Calculated properties

r2SCAN+U gives Sr3Co2O6 in C2/c, No. 15 a ΔE_f of -2.27 eV per atom.

the free ion's multiplets gives EuSe2 in I4/mcm a free-ion μ_eff of the f ion at 300 K of 7.9 μ_B.

DFT-r2SCAN predicts that Ba9Sr11O20 in P4/mmm, No. 123 has a mean atomic volume of 19.1 Å³ per atom.

DFT-PBE predicts that LiAg3Te2 in P21, No. 4 has a net magnetic moment μ of 0.00 μB per atom.

r2SCAN+U predicts that TlCrO3 in P6322, No. 182 has a largest local moment of 2.33 μ_B, a saturation magnetic polarisation J_s of 0.00 T and a lowest energy among non-FM spin configurations, referenced to FM of -175 meV per magnetic atom. Experimentally, TlCrO3 (Pnma) has an ordered moment of 2.46 μB (for Cr, 1.5 K, neutron powder diffraction).

PBEsol+DMFT at 600 K predicts that BaLaCrO4 in I4mm, No. 107 (double counting: following, kelvin: 600) has a relative DMFT spectral weight of the magnetic ions at the poorer gap edge (taken as 0 for no gap or a gap set by a wide band) of 76 %.

r2SCAN+rVV10 predicts that thallic fluoride in R-3c, No. 167 has a calculated smallest valence-to-conduction band separation at the same k-point of 2.41 eV.

an optimally tuned hybrid (PBE-based) gives zavaritskite (bismuthyl fluoride) a tuned short-range Fock exchange fraction α of 18.6 % and a spread of the Wannier function used for tuning of 2.35 Å².

r2SCAN+U+rVV10 predicts that pyrochlore Lu2V2O7 has a mean atomic volume of 11.0 Å³ per atom.

DFT-r2SCAN predicts that RbOsOF4 in P4/m has a mean atomic volume of 17.3 Å³ per atom.

DFT-PBE predicts that Sc2Pd in I4/mcm, No. 140 has a ρ of 5.19 g cm⁻³, an energy relative to the most stable decomposition products of 91 meV/atom, an energy of cohesion of 4.55 eV per atom and a total DOS at the Fermi energy of 1.93 per eV per atom.

DFT-r2SCAN gives Ba4Mn3O10 in Cmce, No. 64 a largest altermagnetic band splitting of 0.07 eV, a mean altermagnetic band splitting of 0.006 eV and an energy of the lowest non-altermagnetic order relative to the lowest altermagnetic order of 0.0 meV per magnetic atom.

DD-RSH-CAM with spin-orbit coupling predicts that Rb2AgC3 in R3m has a calculated energy band gap of 5.83 eV.

DFT-PBE predicts that cerium hexaboride in Pm-3m, No. 221 has a net magnetic moment μ of 0.00 μB per atom.

DFT-PBE predicts that LaRuGe3 in I4mm, No. 107 has a net magnetic moment μ of 0.00 μB per atom.

r2SCAN+rVV10 predicts that NaBe2F5 in P321, No. 150 has a net magnetic moment μ of 0.00 μB per atom.